Simulation summary

Calculations on GaB₅P₆ in Cm, no. 8 with DFT (r2SCAN) yield a calculated largest energy gap near the Fermi level of 0.371 eV and a calculated electronic gap between occupied and empty levels of 0.371 eV.
Calculations on the (11-20) surface of Cd3Zn2S2Se3 in R3m (4.1 Å film) with PBEsol+D3(BJ) yield an E_vac − E_CBM of 3.56 eV.
With DFT-PBEsol, we obtain for the Hf_Ta defect (site 2 of 2) in Nb₃Ta₅C₈ in P4/mmm, no. 123 (1 of 10 replaced) a substitution energy E_sub of -0.77 eV.
Calculations on the Mo_Pt defect in tetragonal platinum(II) sulfide (x_Mo = 12.5%) with DFT-PBEsol (remark: doubtful: the moment doesn't fit the electron count, so bands are partly filled on this k-mesh) yield a net spin magnetization integrated over the cell of 3.536 μB and a largest on-site spin moment of 2.081 μB.
With hybrid DFT (HSE06), we obtain for CuAuPd₄ in P4/mmm, no. 123 a calculated band gap of 0.00 eV.
Calculations on CdHg₃S₂Te₂ in Cm, no. 8 with Stillinger-Weber (force field) yield an average volume per atom of 29.0 A^3/atom.
Calculations on a 2D slab of P₂WO₈ in P-3m1, no. 164 (1 layer thick) with rVV10 yield an E_vac − E_CBM of 8.00 eV.
In the lab, Ca3N2 (Ia-3) shows a formation enthalpy of -434 kJ/mol. With PBEsol+D3(BJ), we obtain for Ca3N2 in P-3m1 (remark: doubtful: it includes the strain energy of another functional's geometry) an enthalpy of formation of -0.96 eV/atom.
With r2SCAN+D3(BJ), we obtain for a 2D slab of Sn₂Ge₂S₃Se₅ in Pm, no. 6 (2 layers thick) (remark: doubtful) an E_vac − E_VBM of 6.36 eV.
Experiment gives Mo2S3Se (alloy, P63/mmc) an optical gap of 1.79 eV (1 layer, photoluminescence). Calculations on the Te_S defect (site 3 of 3) in Mo₂S₃Se in P-6m2, no. 187 (1 of 18 replaced) with r2SCAN+D3(BJ) yield a calculated largest energy gap near the Fermi level of 0.638 eV and a calculated electronic gap between occupied and empty levels of 0.638 eV.
With DFT-PBEsol, we obtain for GaMn₂Mo (110) in Fm-3m, no. 225 (d_slab = 6.2 Å) a γ_surf of 2.41 J/m2.
Calculations on CuBaPS₄ (100) in I-4, no. 82 (d_slab = 16.9 Å) with DFT (r2SCAN) yield a γ_surf of 0.17 J/m2.